First-principles data

With GGA-PBEsol, we obtain for delta-AuSn in P63/mmc (-1.6% biaxial strain in the (11-20) plane) an electron-phonon coupling constant λ of 0.509 and an electrons' mean free path at 300 K of 10.11 nm. In the lab, ZrN (Fm-3m) at ambient pressure shows an electron–phonon coupling constant of 0.627 (by McMillan's formula from the critical temperature). With GGA-PBEsol, we obtain for rocksalt ZrN in Fm-3m (10 GPa) an electron-phonon coupling constant λ of 0.645 and an electrons' mean free path at 300 K of 6.920 nm. Calculations on blue gold (AuIn2) (uniaxially strained by -1% along [110]) with GGA-PBEsol yield an electron-phonon coupling constant λ of 0.384 and an electrons' mean free path at 300 K of 15.67 nm. Calculations on HfZn2 in Fd-3m (in the HfW2 lattice) with GGA-PBEsol (remark: doubtful) yield an electron-phonon coupling constant λ of 0.920 and an electrons' mean free path at 300 K of 1.474 nm. When Nb3Sb (Pm-3n) at ambient pressure is measured, the electron–phonon coupling constant is 0.3 (polycrystal, by McMillan's formula, McMillan equation). With r²SCAN, we obtain for Nb3Sb in Pm-3n (at 9 GPa) an electron-phonon coupling constant λ of 0.328 and an electrons' mean free path at 300 K of 6.255 nm. Calculations on osbornite (TiN) (6 GPa) with GGA-PBEsol yield an electron-phonon coupling constant λ of 0.643 and an electrons' mean free path at 300 K of 4.730 nm. With GGA-PBEsol, we obtain for fluorite-type PtGa2 in Fm-3m (ε_biax = +2% in the (110) plane, all other strains zero) an electron-phonon coupling constant λ of 0.722 and an electrons' mean free path at 300 K of 6.792 nm. With GGA-PBEsol, we obtain for Ta3Al5 in P4/mmm (remark: doubtful) an electron-phonon coupling constant λ of 0.686. Calculations on B2 ZrRu with r²SCAN yield an electron-phonon coupling constant λ of 0.158 and an electrons' mean free path at 300 K of 35.27 nm. Calculations on 3R-CaSi2 in R-3m (+2.4% uniaxial strain along [1-100]) with GGA-PBEsol yield an electron-phonon coupling constant λ of 0.166 and an electrons' mean free path at 300 K of 13.92 nm. With GGA-PBEsol, we obtain for ZnLa in Pm-3m (in the MgLa lattice) an electron-phonon coupling constant λ of 0.797 and an electrons' mean free path at 300 K of 2.475 nm. In experiments on Ag (Fm-3m) at ambient pressure, the electron–phonon coupling constant is 0.13 (recommended thermodynamic lambda). With r²SCAN, we obtain for fcc Ag (5 GPa) an electron-phonon coupling constant λ of 0.118 and an electrons' mean free path at 300 K of 58.00 nm. Calculations on B2 NiGa with GGA-PBEsol yield an electron-phonon coupling constant λ of 0.493 and an electrons' mean free path at 300 K of 8.559 nm. Calculations on Mg2La in Fd-3m with r²SCAN yield an electron-phonon coupling constant λ of 0.542 and an electrons' mean free path at 300 K of 3.817 nm. Experimentally, AuGa2 (Fm-3m) has an electron–phonon coupling constant of 0.442 (fluorite, single crystal, by McMillan's formula, from measured Tc, assuming mu* = 0.1). Calculations on fluorite-type AuGa2 with GGA-PBEsol (remark: doubtful) yield an electron-phonon coupling constant λ of 0.520. Experimentally, Pt (Fm-3m) has an electron–phonon coupling constant of 0.6 (empirical, from tunnelling, Tc and specific heat). With GGA-PBEsol, we obtain for fcc Pt (remark: doubtful) an electron-phonon coupling constant λ of 0.544. As measured, LaIn3 (Pm-3m) has an electron–phonon coupling constant of 0.44 (by McMillan's formula, from Tc and heat capacity). With r²SCAN, we obtain for LaIn3 in Pm-3m an electron-phonon coupling constant λ of 0.595 and an electrons' mean free path at 300 K of 7.705 nm. Measurements on unstrained PdTe2 (P-3m1) find an electron–phonon coupling constant of 0.59 (polycrystal, by McMillan's formula, McMillan formula with mu* = 0.13). Calculations on CdI2-type PdTe2 (uniaxially strained by -3% along [11-20]) with GGA-PBEsol yield an electron-phonon coupling constant λ of 0.496 and an electrons' mean free path at 300 K of 8.179 nm. As measured, ScGa3 (Pm-3m) has an electron–phonon coupling constant of 0.45 (by McMillan's formula, inverted McMillan formula from Tc and the Debye temperature). With GGA-PBEsol, we obtain for AuCu3-type ScGa3 (remark: doubtful) an electron-phonon coupling constant λ of 0.591. Calculations on AuCu3-type LuPd3 with GGA-PBEsol yield an electron-phonon coupling constant λ of 0.213 and an electrons' mean free path at 300 K of 17.47 nm. With r²SCAN, we obtain for MgCu2-type SrAl2 an electron-phonon coupling constant λ of 0.424 and an electrons' mean free path at 300 K of 8.189 nm. Calculations on ordered Nb0.5Ta0.5Mo in Fm-3m (in the NbWMo2 lattice) with GGA-PBEsol yield an electron-phonon coupling constant λ of 0.259 and an electrons' mean free path at 300 K of 17.40 nm. With r²SCAN, we obtain for AlB2-type ZrB2 (ε_biax = +1% in the (10-10) plane, all other strains zero) an electron-phonon coupling constant λ of 0.131 and an electrons' mean free path at 300 K of 43.93 nm. With GGA-PBEsol, we obtain for B2 MgAg in Pm-3m an electron-phonon coupling constant λ of 0.232 and an electrons' mean free path at 300 K of 25.44 nm.